Calculated properties

A sheet of Bi2Sb2Se3Te3 (Pm) (1 layer) was studied in PBEsol+D3, where its formation energy equals -0.2 eV per atom.
Within DFT (PBE), PdPt3Se8 (R-3, no. 148) (remark: doubtful: it includes the strain energy of another functional's geometry) is found to have a formation energy of -0.2 eV per atom.
Within PET-MAD-S 1.6 (machine-learned potential), copper indium diselenide (P3m1, no. 156) is found to have a formation energy of -0.5 eV per atom. Experimentally, CuInSe2 (I-42d) has a formation enthalpy of -200 kJ/mol.
Within SevenNet-l3i5+D3(BJ) (machine-learned potential), AlGaO3 (R3c, no. 161) is found to have a formation energy of -2.5 eV per atom.
Within SCAN, Zr4Sc2GaTe2 (Amm2, no. 38) (remark: doubtful: it includes the strain energy of another functional's geometry) is found to have a formation energy of -0.8 eV per atom.
NaLiAl2O4 (C2/m, no. 12) was studied in r2SCAN meta-GGA (remark: doubtful: it includes the strain energy of another functional's geometry), where its formation energy equals -2.9 eV per atom.
Sc2GaN3 (P-3m1, no. 164) was studied in DFT (PBEsol) (remark: doubtful: it includes the strain energy of another functional's geometry), where its formation energy equals -1.4 eV per atom.
Ti6BSi2 (P-62m) was studied in DFT (PBE), where its formation energy equals -0.7 eV per atom.
titanium oxybromide (Pmmn, no. 59) was studied in PBE+D3(BJ), where its formation energy equals -2.2 eV per atom.
Within SevenNet-l3i5 (machine-learned potential), CoNiCu2 (Pmm2, no. 25) is found to have a formation energy of 0.0 eV per atom.
A sheet of gamma-GaSe (R3m) (1 layer) was studied in rev-vdW-DF2, where its formation energy equals -0.5 eV per atom.
MoFeGa (I4mm) was studied in revPBE (remark: doubtful: it includes the strain energy of another functional's geometry), where its formation energy equals 0.1 eV per atom.
Ca6AsNSb2 (Fm-3m, no. 225) was studied in WC, where its formation energy equals -1.2 eV per atom.
InAlAsSb (R3m, no. 160) was studied in DFT (PBEsol), where its formation energy equals -0.2 eV per atom.
HfTaS2Se2 (Pm, no. 6) was studied in DFT (PBEsol) (remark: doubtful: it includes the strain energy of another functional's geometry), where its formation energy equals -1.2 eV per atom.
Pb2Si4C3Ge3 (Cm) was studied in DFT (PBEsol), where its formation energy equals 0.4 eV per atom.
Within SevenNet-0 (machine-learned potential), SnGe2SiO8 (P2) is found to have a formation energy of -1.8 eV per atom.
Within DFT (PBEsol), HfZr3Se7S (C2, no. 5) (remark: doubtful: it includes the strain energy of another functional's geometry) is found to have a formation energy of -1.2 eV per atom.
A two-dimensional (2D) nanosheet of InSb3Se4Te2 was studied in SCAN (remark: doubtful: it includes the strain energy of another functional's geometry), where its formation energy equals -0.2 eV per atom.
Within PET-MAD-S 1.6 (machine-learned potential), GeSi4C (P3m1) is found to have a formation energy of 0.3 eV per atom.
A two-dimensional (2D) nanosheet of SnGeSb4Te8 was studied in PET-OMAD-S (machine-learned potential), where its formation energy equals -0.1 eV per atom.
Within rVV10, Bi3Se4 (R-3m) (remark: doubtful: it includes the strain energy of another functional's geometry) is found to have a formation energy of -0.3 eV per atom. In experiments on it, the formation enthalpy is -0.3028 eV/atom (powder, 298 K, EMF of concentration cells).
niobium diselenide (P6_3/mmc, no. 194) was studied in r2SCAN+rVV10, where its formation energy equals -1.0 eV per atom.
Within DFT-LDA, BSbO4 (I-4) (remark: doubtful: it includes the strain energy of another functional's geometry) is found to have a formation energy of -1.9 eV per atom.